Calculated properties

Crystal & Space group & System & Functional & Remark & Result & measured \\
\hline
GaTi6Si & P-6m2, No. 187 & - & MS2 & - & computed energy gap 0.00 eV & - \\
AlGa3BAs5 & R3m, No. 160 & in the unit cell of Ga3AlBP5 & PET-OMat-S (machine-learned potential) & - & elastic stiffness coefficient c44 22.76 GPa; VRH Poisson's ratio 0.365; longitudinal sound speed in the polycrystalline material 5.539 km/s; polycrystalline shear wave velocity 2.556 km/s; Debye temperature derived from elastic moduli 321.3 K & - \\
Zr2TeSe & P-6m2 & - & SevenNet-l3i5 (machine-learned potential) & - & formation energy from the elements -1.05 eV per atom & - \\
hexagonal Y2O3 & P-3m1, No. 164 & ε_[11-20] = -1%, uniaxial & GLLB-SC & - & directional harmonic mean hole mass ⟨1/m_h*⟩⁻¹ 1.049 m0 & - \\
Cu3Au-type SnPt3 & - & ε_[111] = -2%, uniaxial & HSE12s & - & near-Fermi-level density of states (DOS, window half-width ≈ 0.2 eV) 0.227 states/eV per atom; average Fermi velocity 3.938 10⁵ m/s; E(ε) − E(0) 5.119 meV atom⁻¹; tension-positive uniaxial stress -5.047 GPa & - \\
33R-SiC & - & (10-10)-plane biaxial strain: +2.4% & PBEsol & - & volume per atom 10.8 A^3/atom & unstrained SiC (P3m1): volume = 10.33 Å³/atom (diffraction) \\
Pd5CoC2 & C2, No. 5 & - & PBEsol & - & volume per atom 12.2 A^3/atom & - \\
Ni2CoAl3 & P3m1 & - & PBEsol & without LO-TO splitting & highest-frequency Γ mode without LO–TO splitting 365 cm^-1 & - \\